DFT results

## Ag2HgBr4 in I-4
at 0 K, r2SCAN results
largest clamped Pockels coefficient r: 16.16 pm/V
clamped n³r in the best direction: 138.1 pm/V
largest clamped n³r over the permittivity along the field: 13.98 pm/V

## Ca3Pt2AuAs3 in P-6m2
r2SCAN+rVV10 results
energy of formation: -1.1 eV per atom

## SrPd2Al2 in P4/nmm
DFT-r2SCAN results
volume: 20 Å³ per atom

## K2ZnGeO4 in I-4
r2SCAN, averaged at 300 K results
mean hole mass: 6.53 mₑ

## Ca2SbI in R-3m
DD-r2SCANH with spin-orbit coupling results
excess of the least direct gap over the band gap by DD-r2SCANH: 0.56 eV

## Ho(NO3)3 in P2_1/c
DFT-HSE06 results
remark: 4f levels left out
computed least direct gap: 5.36 eV

## CaYAu2 in Fm-3m
DFT-r2SCAN results
energy of formation: -0.9 eV per atom

## LaBr in P6_3/mmc
DFT-PBEsol results
resistivity at 300 K: 19 μΩ cm

## Cs2BiReO6 in P-1
DFT-r2SCAN results
energy of formation: -1.8 eV per atom

## MnFeO4 in Cmmm
DFT-r2SCAN results
energy of formation: -1.7 eV per atom

## wurtz-stannite Cu2HgSiS4
DFT-HSE06 results
computed least direct gap: 1.68 eV
density: 5.13 g/cm³
energy above competing phases: -32 meV/atom
lab value: density = 5.2271 g/cm³ (orthorhombic, X-ray density)

## orthorhombic CaZrO3 in Pnma
DFT-r2SCAN results
volume: 13 Å³ per atom
lab value: volume = 12.87 Å³/atom (diffraction)

## Pt4Hg2Si in P4/mmm
linear response in r2SCAN results
electron-phonon coupling λ in r2SCAN: 0.26

## Y2CoCH2 in Immm
DFT-r2SCAN results
net moment: 0.0 μB per atom

## Na2CuTaS4 in I-42m
r2SCAN, of the electrons alone, at long wavelengths results
refractive index: 2.430
birefringence: 0.397

## Mg2TiO4 in Imma, temperature: 300
DFT-r2SCAN results
lattice thermal conductivity in its best direction at 300 K by the Boltzmann equation in r2SCAN: 18.05 W/(m K)
mean lattice thermal conductivity with one isotope of each element at 300 K by the Boltzmann equation in r2SCAN: 16.51 W/(m K)
share of the heat-carrying phonons' scattering that is by four-phonon collisions at 300 K by the Boltzmann equation in r2SCAN: 4 %
free path beyond which half of the heat is carried at 300 K by the Boltzmann equation in r2SCAN: 66.6 nm